{"compound": "Ti2WIn", "space_group": "Fm-3m", "method": "r2SCAN", "V/N [Å^3/atom]": 17.1}
{"compound": "ZrP₂O₇", "space_group": "No. 58", "method": "HSE06", "V/N [Å^3/atom]": 15.6, "observed": "ZrP2O7 (Pbca): volume = 14.01 Å³/atom (diffraction)"}
{"compound": "Os₂Ge (osmium germanide)", "space_group": "No. 62", "method": "r2SCAN", "V/N [Å^3/atom]": 14.1}
{"compound": "Na₃MoN₃ (sodium molybdenum nitride)", "space_group": "No. 9", "method": "r2SCAN+rVV10", "V/N [Å^3/atom]": 14.8}
{"compound": "filled Ti2Ni-type Zr₄Cu₂O", "method": "r2SCAN", "V/N [Å^3/atom]": 16.5}
{"compound": "MgTi₂O₂(PO₄)₂", "space_group": "No. 14", "method": "r2SCAN", "V/N [Å^3/atom]": 11.6}
{"compound": "LaCrO₃ (lanthanum chromium oxide)", "space_group": "No. 62", "method": "r2SCAN+U", "V/N [Å^3/atom]": 11.8, "observed": "volume = 11.71 Å³/atom (298 K, diffraction)"}
{"compound": "Li3Hg3Sn", "space_group": "Cmmm", "method": "r2SCAN+rVV10", "V/N [Å^3/atom]": 19.4}
{"compound": "CdZnS₂ (cadmium zinc sulfide)", "space_group": "No. 115", "method": "r2SCAN", "V/N [Å^3/atom]": 22.3}
{"compound": "La₄SbTe₇", "space_group": "No. 115", "method": "r2SCAN", "V/N [Å^3/atom]": 32.1}
{"compound": "NaAuSn intermetallic", "space_group": "No. 44", "method": "r2SCAN", "V/N [Å^3/atom]": 23.7, "observed": "NaAuSn (Pnma): volume = 22.83 Å³/atom (diffraction)"}
{"compound": "LaSi₃N₅", "space_group": "No. 19", "method": "r2SCAN+rVV10", "V/N [Å^3/atom]": 11.8}
{"compound": "YSiO", "space_group": "No. 129", "method": "r2SCAN", "V/N [Å^3/atom]": 17.9}
{"compound": "Bi₃SbSe₆", "space_group": "No. 160", "method": "r2SCAN+rVV10", "V/N [Å^3/atom]": 28.6}
{"compound": "MgCl₂·H₂O", "space_group": "No. 62", "method": "r2SCAN+rVV10", "V/N [Å^3/atom]": 14.9}
{"compound": "R-phase BiFeO₃", "method": "r2SCAN+U+rVV10", "V/N [Å^3/atom]": 12.3, "observed": "volume = 12.46 Å³/atom (298 K, diffraction)"}
{"compound": "Y₃N₂ (yttrium nitride)", "space_group": "No. 166", "method": "r2SCAN+D4", "V/N [Å^3/atom]": 18.4}
{"compound": "YTaB₄ (yttrium tantalum boride)", "space_group": "No. 55", "method": "r2SCAN", "V/N [Å^3/atom]": 10.9}
{"compound": "MnFeB₂ (manganese iron boride)", "space_group": "No. 38", "method": "r2SCAN", "V/N [Å^3/atom]": 8.3}
{"compound": "1T-CrS₂", "method": "r2SCAN+rVV10", "V/N [Å^3/atom]": 17.2}
{"compound": "ZrMnGe (zirconium manganese germanide)", "space_group": "No. 62", "method": "r2SCAN+rVV10", "V/N [Å^3/atom]": 16.9}
{"compound": "SbTe₂", "space_group": "No. 12", "method": "optB86b-vdW", "V/N [Å^3/atom]": 33.4}
{"compound": "Ba3SiO5", "space_group": "I4/mcm", "method": "r2SCAN0", "V/N [Å^3/atom]": 16.5, "observed": "volume = 16.62 Å³/atom (diffraction)"}
{"compound": "GaAlAsP", "space_group": "R3m", "method": "HSE06", "V/N [Å^3/atom]": 21.7}
{"compound": "FeAl₂ intermetallic", "space_group": "No. 8", "system": "NM calculation", "method": "r2SCAN", "V/N [Å^3/atom]": 12.5}
{"compound": "Si2BAs", "space_group": "R3m", "method": "r2SCAN", "V/N [Å^3/atom]": 16.9}
{"compound": "La₃GaN (lanthanum gallium nitride)", "space_group": "No. 140", "system": "NM calculation", "method": "r2SCAN", "V/N [Å^3/atom]": 26.0}
{"compound": "Y₅SnSe₄ (yttrium tin selenide)", "space_group": "No. 87", "method": "r2SCAN+rVV10", "V/N [Å^3/atom]": 25.0}
{"compound": "CsLu₃Cu₂Te₆ (cesium lutetium copper telluride)", "space_group": "No. 164", "method": "r2SCAN+rVV10", "V/N [Å^3/atom]": 30.5}
{"compound": "MgHg₃Se₄ (magnesium mercury selenide)", "space_group": "No. 215", "method": "HSE06", "V/N [Å^3/atom]": 28.6}
{"compound": "Ca₃MgSn₃ intermetallic", "space_group": "No. 12", "method": "r2SCAN+rVV10", "V/N [Å^3/atom]": 28.7}
{"compound": "Hf15RuSi16", "space_group": "Cm", "method": "r2SCAN", "V/N [Å^3/atom]": 16.7}